Formula & Space group & Functional & Bulk modulus B$_{0}$ [GPa] & measured \\
\hline
Na$_{4}$PbBi$_{3}$ & No. 51 & r2SCAN+rVV10 & 31 & - \\
Ag$_{2}$S$_{3}$ & No. 43 & r²SCAN & 25 & - \\
sodalite-type tetracalcium trialuminate & - & r²SCAN & 101 & - \\
Cs$_{2}$Ag$_{2}$F$_{5}$ & No. 123 & r2SCAN+rVV10 & 47 & - \\
stishovite (silica) & - & r²SCAN & 310 & bulk modulus 300 GPa (polycrystal, ultrasonic velocities and Archimedes density) \\
tin disulfide & No. 14 & r2SCAN+rVV10 & 11 & SnS2 (P-3m1): bulk modulus 27.9 GPa \\
ZnAlON & No. 29 & r²SCAN & 177 & - \\
Sc$_{10}$Tl$_{4}$O$_{3}$ & No. 139 & r²SCAN & 95 & - \\
YFe$_{5}$B$_{2}$ & No. 71 & r²SCAN & 169 & - \\
Cs$_{6}$Ni$_{5}$F$_{16}$ & No. 64 & r²SCAN & 35 & - \\
Mn4Fe3Al & R-3m & r²SCAN & 73 & - \\
SmMn$_{6}$Ge$_{6}$ & No. 191 & r²SCAN & 128 & - \\
Fe$_{3}$Co$_{4}$Si & No. 166 & r²SCAN & 208 & - \\
PaVO5 & C2/c & r2SCAN+rVV10 & 39 & - \\
MgMo$_{3}$S$_{4}$ & No. 2 & r2SCAN+rVV10 & 98 & - \\
monoclinic HfO2 & P21/c & r²SCAN & 206 & bulk modulus 195 GPa (X-ray diffraction under pressure) \\
La$_{5}$Te$_{5}$S$_{2}$ & No. 12 & r2SCAN+rVV10 & 55 & - \\
ZrRuCu & Cmcm & r²SCAN & 170 & - \\
PbPd$_{2}$O$_{4}$ & No. 88 & r²SCAN & 127 & - \\
NiVO$_{4}$ & No. 15 & r2SCAN+U & 92 & - \\
Ba$_{2}$TeO$_{5}$ & No. 62 & r2SCAN+rVV10 & 96 & - \\
RbCuHfTe$_{3}$ & No. 11 & r²SCAN & 26 & - \\
NaNi$_{3}$O$_{6}$ & No. 12 & r²SCAN & 76 & - \\
α-germanium & - & r²SCAN & 71 & bulk modulus 77.2 GPa (diamond, 298 K) \\